First-principles data

Ag1 Ni4 Zn5 (P4/mmm); HSE06; calculated E_g: 0.00 eV
AcSeCl (F-43m); RS-DDH; calculated E_g: 4.95 eV
Au2 Na2 Se4 Th1 (C2/m); HSE06; calculated E_g: 0.68 eV
Co1 Pt3 (Pm-3m); LDA (VWN); calculated E_g: 0.00 eV
Mg1 O2 Zn1 (C2/m), under uniaxial strain of -3% in the [010] direction; HSE06; calculated E_g: 4.02 eV [measured: Mg0.5Zn0.5O (alloy): band gap = 4.5 eV (film, metastable solid solution)]
K2PBr5 (I4mm), on the lattice of K2PCl5; PBEsol; calculated E_g: 1.94 eV
Cd1 Ga1 In1 Se2 Te2 (C2), at a pressure of 2 GPa; HSE06; calculated E_g: 1.86 eV
Bi1 O2 Se1 Y1 (Cmcm); HSE06; calculated E_g: 2.27 eV
Au2 K1 P2 (I4/mmm), in the KRh2P2 lattice; HISS; calculated E_g: 0.00 eV
Cd4 Hg1 S1 Se4 (R3m), (0001) biaxial strain, ε = -0.8%; DD-r2SCANH; calculated E_g: 1.16 eV
ScRhPtSn (I-4m2); r2SCAN+rVV10; calculated E_g: 0.00 eV
In5P2As3 (Cm), at 6 GPa; r2SCAN0; calculated E_g: 2.15 eV [measured: In5P2As3 (alloy, F-43m): band gap = 0.79 eV (film, 77 K, photoluminescence)]
Nb2 Pd1 (I4/mcm), (001) in-plane biaxial strain of -2.4%, no out-of-plane cell relaxation; optB86b-vdW; calculated E_g: 0.00 eV
Sr3As2 (P-3m1); GLLB-SC; calculated E_g: 1.67 eV
GaAlN2 (R-3m), at 8 GPa; r²SCAN; calculated E_g: 3.27 eV
Ge1 O4 Zr1 (Pmn21), in the TiGeO4 lattice; r²SCAN; calculated E_g: 3.36 eV
N1 S1 Y2 (P63/mmc); HSE06; calculated E_g: 0.00 eV
Cd1 Se1 Te1 Zn1 (R3m); HSE06; calculated E_g: 1.61 eV
Al4 Co3 Rh1 (P4/mmm); HSE06; calculated E_g: 0.00 eV
Lu3ScZn2In2 (I4mm); r2SCAN+D3(BJ)-ATM; calculated E_g: 0.00 eV
Al1 As2 Ga2 P1 (I-4m2), at a pressure of 1 GPa; HSE06; calculated E_g: 2.13 eV
As6 In7 P1 (R3m), at a pressure of 6 GPa; HSE06; calculated E_g: 0.98 eV
TaNb3Se2 (P4mm), -1.5% biaxial strain in the (001) plane; HSE12s+SOC; calculated E_g: 0.00 eV
Ga1 Gd1 Ir3 Y1 (R3m); PBEsol+SOC; calculated E_g: 0.00 eV
Bi1 In4 Sb3 (P-43m), (001) biaxial strain, ε = +1.5%; PBEsol; calculated E_g: 0.00 eV
La1 P1 Pt5 (P4/mmm); optB88-vdW; calculated E_g: 0.00 eV
TiAsPO6F2 (P3m1); PBEsol; calculated E_g: 2.45 eV
Ti5Ge (Cmmm), on the lattice of Ti5Sn; HSE06; calculated E_g: 0.00 eV
Cu1 O2 Sc1 (C2/m); PBEsol; calculated E_g: 2.21 eV [measured: Cu1 O2 Sc1 (phase not stated): optical gap = 3.3 eV]
Fe1 Rh2 Ta3 (P4/mmm); PBEsol+DMFT; calculated E_g: 0.00 eV
Sr2La2O2S3 (C2/m); MGGAC; calculated E_g: 2.98 eV
Al1 As3 In3 Sb1 (R3m); HISS+SOC (remark: doubtful: so small a gap may close between the k-points); calculated E_g: 0.05 eV